r2SCAN+D3(BJ) predicts that Cu2InAlSSe3 (space group P1) has a theoretical minimum direct band gap of 0.815 eV. M06-HF gives LaYMo2N6 (space group Pm) (uniaxially strained by +2.4% along [001], zero transverse strain) a theoretical minimum direct band gap of 7.829 eV. TM predicts that MgGa2GeN4 (space group I-42m) has a theoretical minimum direct band gap of 2.147 eV. PBEsol gives Cd2Mg2SeTe3 (space group P3m1) (+3% shear strain between [1-100] and [11-20]) a theoretical minimum direct band gap of 1.096 eV. HSE06 predicts that ilmenite-type NaNbO3 (space group R-3) (+2% biaxial strain in the (0001) plane) has a theoretical minimum direct band gap of 5.511 eV. Experiment gives unstrained NaNbO3 (Pbcm) a smallest direct gap of 4.45 eV (295 K, spectroscopic ellipsometry). vdW-DF3-opt1 gives Ti2N2O (space group I4/mmm) a theoretical minimum direct band gap of 0.994 eV. B3LYP gives monoclinic WO3 (space group P21/c) a theoretical minimum direct band gap of 3.024 eV. In experiments on WO3 (P21/c), the smallest direct gap is 3.5 eV (direct optical gap, photoelectrochemical). PBEsol+D3(BJ) predicts that CsRbAs2F8 (space group C2) has a theoretical minimum direct band gap of 4.743 eV. SCAN gives CsSrSb (space group P4/nmm) a theoretical minimum direct band gap of 1.729 eV. r2SCAN0 predicts that TiSnPtS6 (space group R3) (6 GPa) has a theoretical minimum direct band gap of 2.022 eV. SCAN0 gives CaCuBiTe3 (space group P21/m) a theoretical minimum direct band gap of 2.256 eV. LDA predicts that chalcopyrite-type ZnSiP2 (uniaxial strain ε = -0.8% along [100]) has a theoretical minimum direct band gap of 1.222 eV. Experiment gives unstrained ZnSiP2 (I-42d) a smallest direct gap of 3.03 eV (80 K, thermoreflection).